DFT results

[DFT (PBEsol)] CdZrO3 (Pm-3m) (remark: without LO-TO splitting): highest zone-center phonon = 618 cm-1
[PET-OMat-S (machine-learned potential)] orthorhombic Hg8STe7 (Pmmm, orthorhombic) (remark: without LO-TO splitting): highest zone-center phonon = 125 cm-1
[DFT (r2SCAN)] monoclinic GeSiN2O (Cm, monoclinic), -1.5% biaxial strain parallel to (001) (remark: without LO-TO splitting): highest zone-center phonon = 1013 cm-1
[SevenNet-0 (machine-learned potential)] rhombohedral Sb (R-3m, rhombohedral), +1% biaxial strain parallel to (0001) (remark: without LO-TO splitting): highest zone-center phonon = 132 cm-1 [observed: unstrained Sb (R-3m): highest zone-centre phonon 155.8 cm⁻¹ (single crystal, 7 K, femtosecond pump-probe reflectivity)]